Within DFT (PBE), cubic Ni₆FePt [Fm-3m] (1 + 1 superlattice) is found to have a net moment of 0.89 μB per atom.

monoclinic PdNiSe₄ [P2/m] was studied in DFT-LDA (remark: doubtful: it includes the strain energy of another functional's geometry), where its energy of formation equals -0.34 eV per atom.

Within HSE06@PBE, a 2D slab of Bi₂Se₂Te (two layers, turned 180°, Se over Se) is found to have an ionization potential of 6.03 eV.

orthorhombic TaNbN₂ [Pmm2] was studied in DFT (PBEsol), where its density of states within about 0.4 eV of the Fermi level equals 0.093 states/eV per atom.

fcc Ir [Fm-3m] was studied in RPBE, where its volume equals 14.7 Å³ per atom. In the lab, it shows a volume of 14.15 Å³/atom (diffraction).

Within DFT (PBEsol), monoclinic TiTa₂VC₂ [Pm] is found to have a density of states within about 0.4 eV of the Fermi level of 0.494 states/eV per atom.

Within SCAN, a 2D slab of ZrS₂ (two layers, parallel, S over Zr) is found to have an electron affinity of 5.46 eV.

Within vdW-DF-cx, hexagonal NbWSe₄ [P-6m2] is found to have a computed band gap of 0.00 eV.

Within DFT-LDA, tetragonal Ti₂PdPtGeSi [P-4m2] (2 + 2 superlattice) is found to have a hole mass (harmonic mean over directions) of 0.781 m_e.

trigonal LiInAu₂B₄C₄ [P-3m1] (2 + 2 superlattice) was studied in vdW-DF-cx, where its density of states within about 0.4 eV of the Fermi level equals 0.300 states/eV per atom.

Within DFT (PBE), hexagonal AlAs [P6₃mc] is found to have an energy of formation of 0.19 eV per atom. Experiment gives AlAs (F-43m) a formation enthalpy of -116.3 kJ/mol (298.15 K).

Within DFT (PBE), K2PtSe2 [Immm] (remark: doubtful) is found to have a hole mass (harmonic mean over directions) of 1.713 m_e.

trigonal HgZnS₂ [P3m1] was studied in DFT (PBEsol), where its mean electron mass equals 0.07 electron masses.

orthorhombic TaWMo₂As₂P₂ [Pmm2] (2 + 2 superlattice) was studied in DFT (r2SCAN), where its volume equals 15.6 Å³ per atom.

A sheet of SnBiSbTe4 was studied in HSE06@PBE (remark: doubtful), where its electron affinity equals 4.11 eV.

Within DFT (PBE), orthorhombic PdPb₄ [Ccce] is found to have a density of states within about 0.4 eV of the Fermi level of 0.530 states/eV per atom.

Within r²SCAN+D3(BJ), a 2D slab of InGaS₂ (two layers, turned 180°, S over a hollow) (remark: doubtful) is found to have an ionization potential of 6.62 eV.

Within HSE06@PBE, tetragonal YNbO₄ [I-4m2] is found to have a computed band gap of 3.85 eV. In experiments on YNbO4 (C2/c), the optical gap is 4.4 eV (luminescence excitation spectrum).

Within DFT (PBEsol), tetragonal Al₄SbAsBi₂ [P-4m2] (2 + 2 superlattice) is found to have a volume of 28.8 Å³ per atom.

Within r²SCAN+rVV10, monoclinic CoNiAgCuSn₄ [Pm] (2 + 2 superlattice) (remark: doubtful: the k-mesh, or the interpolation on it, may be too coarse) is found to have a density of states within about 0.4 eV of the Fermi level of 0.471 states/eV per atom.

Within DFT-LDA, a 2D slab of Cr₂S₂Se (two layers, parallel, S over Cr) is found to have a density of states within about 0.2 eV of the Fermi level of 0.810 states/eV per atom, a spin polarisation near the Fermi level of 18.36 % and a largest spin moment on one atom of 1.921 μB.

Within PET-OMat-S+D3(BJ) (machine-learned potential), tetragonal SrCaH₄ [P4/nmm] (2 + 2 superlattice) is found to have a bulk modulus of 40 GPa.

Within rev-vdW-DF2, a 2D slab of WSeTe (two layers, turned 180°, Te over a hollow) is found to have a lattice constant a of 3.419 Å, a mean distance to the nearest neighbour of 2.615 Å, a height between the outermost atoms of 10.45 Å and a spacing of the two layers' centres of 6.941 Å.

cubic GaZnSb [F-43m] was studied in DFT (PBEsol), where its bulk modulus equals 55 GPa.